Computed values

chalcopyrite silver indium diselenide (I-42d, no. 122), +1% biaxial strain in the (110) plane; HSE06; a 6.167 angstrom; cell length c 12.02 angstrom; density 5.533 g/cc; average nearest-neighbour interatomic distance 2.627 angstrom; distance from silver to the closest atom in its first coordination shell 2.682 angstrom; maximum first-shell Ag–neighbour separation r_max 2.688 angstrom [lab value: unstrained AgInSe2 (chalcopyrite, I-42d): density = 5.81 g/cm³ (X-ray); unstrained AgInSe2 (I-42d): a = 6.104, c = 11.712 Å (diffraction)]
Hf4MnFe3 (P4/mmm), at 2 GPa; optPBE-vdW; total magnetic moment per atom 0.0 μ_B/atom
SrVF6 (Fm-3m); MS-B86bl; total magnetic moment per atom 0.1 μ_B/atom
GaIn3NSb3 (Pm, no. 6); HSE06; calculated electronic band gap 0.0 eV
rocksaline MoMgN2, -1.5% biaxial strain in the (0001) plane; PBEsol; orientationally averaged effective hole mass (harmonic average) 0.438 m0; E_strain 9.950 meV per atom; avg. in-plane stress (+ = tension) -11.16 GPa
SnGaAuSe4 (I-4, no. 82); PBEsol; formation enthalpy -0.3 eV atom⁻¹
Sr2HFBr2 (P-4m2, no. 115); PET-MAD-S 1.6 (machine-learned potential); bulk modulus K 39 GPa
calomel (dimercury dichloride); HSE06+D3; a 4.572 angstrom; cell length c 11.02 angstrom; density 6.808 g/cc; average nearest-neighbour interatomic distance 2.426 angstrom [lab value: a = 4.47, c = 10.88 Å, density = 7.166 g/cm³ (calomel, 298 K, X-ray cell volume)]
CdPb2O2Cl2 (C2/m); HSE06; calculated electronic band gap 3.4 eV
SnSeO (P31, no. 144), -1% biaxial strain in the (0001) plane; r2SCAN; (0001) out-of-plane strain 0.676 %
Sn2Ir2SeS (Pc, no. 7), +2.4% biaxial strain in the (010) plane; r2SCAN; V/N 20 Å^3/atom
Al3NiPt2 (P-4m2, no. 115), at 16 GPa; r2SCAN; a 3.936 angstrom; cell length c 5.832 angstrom; density 9.737 g/cc; average nearest-neighbour interatomic distance 2.448 angstrom; distance from nickel to the closest atom in its first coordination shell 2.452 angstrom; maximum first-shell Ni–neighbour separation r_max 2.452 angstrom
Ag3Rb2KO6 (C2/m, no. 12), C2/m order with 67% unlike pairs; HSE06; V/N 17 Å^3/atom
Ni5Co (P4/mmm, no. 123); optB86b-vdW; total magnetic moment per atom 0.8 μ_B/atom
Al2CuRh3 (P3m1, no. 156); r2SCAN; density 8.707 g/cc; average nearest-neighbour interatomic distance 2.517 angstrom; a 2.764 angstrom; cell length c 12.28 angstrom; mean Rh-site bond distance (CN = 12) 2.703 angstrom
Cu4HgS5 (I-4, no. 82); SevenNet-0 (machine-learned potential); elastic stiffness constant C44 18.91 GPa; polycrystalline Poisson's ratio ν (Hill average) 0.423; longitudinal acoustic velocity (polycrystalline average) 4.183 km/s; shear sound speed (polycrystalline) 1.529 km/s; Debye temperature derived from elastic moduli 193.1 K
B2 AuTi, at 5 GPa; HSE06; calculated electronic band gap 0.0 eV
GaAlCa2N2 (I-4m2, no. 119); HSE06 (remark: doubtful: it includes the strain energy of another functional's geometry); relative energy E_rel (reference: P4mm ordering) 3.370 meV per atom
6H-zinc(II) sulfide, -1% biaxial strain in the (10-10) plane; HSE06; cell length c 18.61 angstrom; density 4.109 g/cc; average nearest-neighbour interatomic distance 2.336 angstrom; distance from sulfur to the closest atom in its first coordination shell 2.335 angstrom; maximum first-shell S–neighbour separation r_max 2.345 angstrom; (10-10) out-of-plane strain 0.819 % [lab value: unstrained ZnS (6H, P63mc): a = 3.82, c = 18.72 Å, density = 4.099 g/cm³]
Y2S2Te (I4/mmm); PBEsol; V/N 26 Å^3/atom
Pt8Co2Mn (C2/m, no. 12), -3% biaxial strain in the (100) plane; PBEsol; calculated electronic band gap 0.0 eV
ZnB2GeO6 (R-3, no. 148); MACE-MPA-0 (machine-learned potential); Voigt–Reuss–Hill shear modulus 79.14 GPa; Hill-averaged Young's modulus 203.9 GPa; elastic stiffness constant C11 364.4 GPa; elastic stiffness constant C12 119.6 GPa; elastic stiffness constant C13 72.39 GPa; elastic stiffness constant C33 234.9 GPa
C5H4Br2OS2 (C2/c, no. 15), at 4 GPa; rVV10; V/N 13 Å^3/atom [lab value: C5H4Br2OS2 (C2/c) at ambient pressure: volume = 15.00 Å³/atom (100 K, diffraction)]
Co5O8 (F-43m); PET-OMat-S (machine-learned potential); longitudinal acoustic velocity (polycrystalline average) 6.453 km/s; shear sound speed (polycrystalline) 3.368 km/s; Debye temperature derived from elastic moduli 517.0 K